DFT results

* Sr2NiMoO6 (Fm-3m), at 4.5 GPa: r²SCAN+rVV10 theoretical bandgap energy 1.69 eV; vs experiment: Sr2NiMoO6 (I4/m): band gap 2.1 eV (nanostructure, optical absorption)
* SmYFe17 (#160): GGA-PBE cell parameter a 8.477 Å, lattice parameter c 12.44 Å
* Pd2PSb2I (P21), on the lattice of Pd2PSb2Br: r²SCAN theoretical bandgap energy 0.00 eV
* ZrNbSi2 (#26): PET-OMat-S (machine-learned potential) bulk modulus 157 GPa
* YSc2N3 (#63), uniaxial [010] strain of -2.25%, laterally clamped: GGA-PBE mean nearest-neighbor separation 2.139 Å, shortest N–X distance (X in the first shell) 2.097 Å, longest N–X distance (X = first-shell neighbor) 2.344 Å
* AgLiSb2Cl12 (#166), at a pressure of 5 GPa: GGA-PBEsol theoretical bandgap energy 0.00 eV
* ordered PbS0.2Te0.8 (#139), +0.75% equibiaxial strain in (001): GGA-PBE strain along the (001) plane normal -0.113 %
* Fe3TlSe3 (#176), FM: DFT-LDA magnetic moment 0.91 μB/atom
* Sc2CO (#187): GGA-PBEsol ΔEf -1.90 eV/atom
* Ir3Ni5 (#35): GGA-PBEsol DOS within ~0.2 eV of EF 1.607 states/eV per atom
* ReMoO6 (#25), -1.5% [010] uniaxial strain: GGA-PBEsol (remark: doubtful) strain energy per atom 5.439 meV/atom
* MnCo (#38): MEAM (force field) volume per atom 11.5 Å³/atom
* HfGe3O8 (#65): HSE06@PBE theoretical bandgap energy 3.75 eV
* Zn3CoBr8, 2D sheet: HSE highest spin magnetic moment among all atomic sites 2.648 Bohr magnetons
* PtNiGe2 (#11), +0.5% equibiaxial strain in (001): SCAN theoretical bandgap energy 0.00 eV
* NbMo7N8 (P3m1), -3% uniaxial strain along [0001]: r²SCAN DOS within ~0.4 eV of EF 0.400 states/eV per atom